DFT-PBE gives Na3OI in Pm-3m (+1.2% biaxial strain in the (001) plane) a total (electronic + ionic) dielectric constant of 8.6.
HSE06@PBE gives MgZnSe2 in R-3m (pressurized to 1.5 GPa) a computed minimum direct band gap of 1.492 eV.
PBE+D3 gives In2Ga5P2Sb5 in Cm (remark: doubtful: it includes the strain energy of another functional's geometry) a ΔEf of -0.17 eV/atom.
revPBE+SOC predicts that TaWMo2P4 in Pmm2 (+1.6% (001) biaxial strain, out-of-plane dimension fixed) has a N(E) within ~0.2 eV of EF of 0.394 states/eV per atom.
optB88-vdW predicts that WPtSe2Te2 in P3m1 (remark: doubtful: it includes the strain energy of another functional's geometry) has a ΔEf of -0.02 eV/atom.
DFT-PBEsol predicts that WTiO4 in Cmmm (remark: without LO-TO splitting) has a highest phonon wavenumber at q = 0 (without LO–TO splitting) of 688 1/cm.
DFT-PBEsol predicts that B2 cesium chloride (biaxial ε∥ = -0.75%, (111) plane) has a lattice parameter along the a axis of 4.060 Å, a ρ of 4.178 g/cm3, an average nearest-neighbor distance of 3.505 Å, a d_min(Cs–first shell) of 3.505 Å, a maximum first-shell bond length around cesium of 3.549 Å and a strain perpendicular to the (111) plane of 0.652 %. Experiment gives unstrained CsCl (CsCl type, Pm-3m) a = 4.11 Å (form stable below 445 C) and a density of 3.988 g/cm³.
optB88-vdW predicts that BaNbMnAs2 in I-4m2 has a N(E) within ~0.2 eV of EF of 0.493 states/eV per atom, a spin polarisation in the vicinity of the Fermi level of -27.02 % and a max. atomic spin moment ms of 2.629 Bohr magnetons.
optB88-vdW predicts that Al3B5N4P4 in Cm has a V/N of 12.1 Å³ per atom.
DFT-PBE gives SnSiO4 in Pmn21 (-1.2% biaxial strain in the (001) plane) a strain energy per atom of 3.473 meV atom⁻¹ and an avg. in-plane stress (+ = tension) of -4.378 GPa.
SevenNet-l3i5+D3(BJ) (machine-learned potential) gives AlN (aluminum nitride) (biaxial ε∥ = -1.5%, (11-20) plane) a strain energy per atom of 5.447 meV atom⁻¹ and an avg. in-plane stress (+ = tension) of -5.571 GPa.
DFT-PBE gives Er2Ni3Si5 in Ibam a lattice parameter along the a axis of 9.571 Å, a b of 11.06 Å and a unit-cell parameter c of 5.611 Å.
PBEsol0 predicts that Na4CuO3 in Cc has a max. atomic spin moment ms of 0.589 Bohr magnetons.
DFT-PBEsol gives AlNbO4 (aluminum niobate) in P-4m2 a V/N of 9.7 Å³ per atom.
DFT-PBEsol predicts that Sr2CuCoO6 in P4/mmm (-1% strain applied along the [100] axis) has a unit-cell parameter c of 7.630 Å, a ρ of 5.947 g/cm3, an average nearest-neighbor distance of 2.027 Å, a d_min(Cu–first shell) of 1.887 Å, a maximum first-shell bond length around copper of 1.984 Å and an average lateral strain of 0.304 %.
DFT-r2SCAN gives TaVCN in Pmm2 (-1.5% strain applied along the [100] axis) a lattice parameter along the a axis of 2.726 Å, a b of 2.916 Å, a unit-cell parameter c of 9.991 Å, a ρ of 10.79 g/cm3, an average nearest-neighbor distance of 2.137 Å and a d_min(Ta–first shell) of 2.181 Å.
PET-OMat-S (machine-learned potential) gives CdHgS2 in P3m1 a bulk modulus B0 of 51 GPa.
PBE+U gives HgCr2O5 in Cmcm a magnetic moment of 0.00 μB/atom.
DFT-PBEsol predicts that zincblende zinc sulfide in F-43m (shear strain of +1.5% between the [001] and [110] directions) has a strain energy per atom of 0.663 meV atom⁻¹ and a shear stress of 0.734 GPa.
SevenNet-0 (machine-learned potential) predicts that Al2PAs in R3m has a ΔEf of -0.57 eV/atom.
r2SCAN+rVV10 gives zincblende boron phosphide a ΔEf of -0.50 eV/atom. In the lab, it shows a formation enthalpy of -115.5 kJ/mol (cubic, 298 K).
DFT (LDA) predicts that spinel cadmium aluminate (-1.6% strain applied along the [001] axis) has a computed electronic band gap of 2.85 eV.
DFT-PBE gives LaLuO3 (lanthanum lutetium oxide) in P-3m1 (pressurized to 1.5 GPa) a lattice parameter along the a axis of 3.765 Å, a unit-cell parameter c of 11.75 Å, a ρ of 8.334 g/cm3, an average nearest-neighbor distance of 2.317 Å, a d_min(La–first shell) of 2.298 Å and a maximum first-shell bond length around lanthanum of 2.691 Å.
HSE06@PBE predicts that ZnSnO3 (zinc metastannate) in R-3 (fixed ZnGeO3 cell) has a computed minimum direct band gap of 3.951 eV. Measurements on unstrained ZnSnO3 (R-3) find an optical gap of 3.7 eV (at an unstated temperature, by optical absorption).